Computed values

According to r2SCAN, Al2NP [R3m, No. 160] (remark: doubtful: it includes the strain energy of another functional's geometry) has a formation enthalpy of -0.83 eV/atom.
At the PET-OMAD-S (machine-learned potential) level, wurtzite aluminium arsenide [P63mc, No. 186] shows a formation enthalpy of -0.43 eV/atom. Measurements on AlAs (F-43m) find a formation enthalpy of -27.8 kcal/mol, or -0.603 eV/atom (298 K).
According to PBE, a substitutional Sb impurity at the Te site (next to 2 Cd, 1 Mg and 1 Zn) in HgZnCd4Mg2Te8 [Imm2, No. 44] (12.5% Sb) has a lattice parameter a of 9.279 angstrom, a b-axis length of 9.189 angstrom, a lattice constant c of 13.08 angstrom, a mean dopant-site bond length (CN = 4) of 2.771 angstrom and an atomic volume change ΔΩ/Ω0 of -0.294 %.
According to PBE+D3(BJ), a 2D form of WSSe [R3m, No. 160] (3 layers) (remark: doubtful) has a conduction band minimum below the vacuum level of 3.28 eV.
According to PBEsol, a ZnCdBe2Te3Se(010) slab [Cm, No. 8] (4.1 Å film) has a conduction band minimum below the vacuum level of 2.99 eV.
At the PBE level, the (010) surface of Sb2SeTe2 [Cm] (8.4 Å film) shows a valence band maximum below the vacuum level of 4.93 eV.
According to r2SCAN, a (110) slab of TaNi2 intermetallic (about 11 Å thick, with Al for the outermost Ni) has a work function Φ of 4.17 eV.
According to optB88-vdW, a lithium gallium diselenide(11-20) slab [R3m, No. 160] (4.1 Å film) has a valence band maximum below the vacuum level of 6.28 eV.
At the PBE level, the (001) surface of AgCuF4 [P21/c] (5.7 Å film) shows a surface energy σ of 0.11 J/m².
According to PET-MAD-S 1.6 (machine-learned potential), rock-salt BaTe [Fm-3m] has a volume per atom of 43.7 A^3/atom. Experiment gives it a volume of 42.62 Å³/atom (diffraction).
At the r2SCAN+rVV10 level, the (010) surface of RuAs4 [P21/c] (7.6 Å film) shows a work function Φ of 4.87 eV.
At the PET-MAD-S 1.6 (machine-learned potential) level, the (110) surface of LiCaMg2 [P4/mmm] (5.1 Å film) shows a surface energy σ of 0.52 J/m².
At the PBE level, LiNbO3-type magnesium metasilicate shows a computed Eg of 4.94 eV. Measurements on MgSiO3 (enstatite, Pbca) find a band gap of 8.8 eV (300 K, normal-incidence specular reflectance).
According to PBE, a hafnium zirconate(001) slab [P21/c, No. 14] (8.1 Å film) has an avg. NN distance rNN of 2.026 angstrom, a geometric slab thickness excluding atomic radii of 6.908 angstrom and a shortest nearest-neighbor distance of 1.964 angstrom.
At the LDA level, a 2D form of gallium monosulfide [R3m, No. 160] (3 layers) shows a computed direct band gap of 1.966 eV. In experiments on bulk GaS (hexagonal, P63/mmc), the smallest direct gap is 3.05 eV.
According to RPBE, Mg2CdZnS4 (magnesium cadmium zinc sulfide) [P3m1, No. 156] (remark: doubtful: it includes the strain energy of another functional's geometry) has a formation enthalpy of -1.05 eV/atom.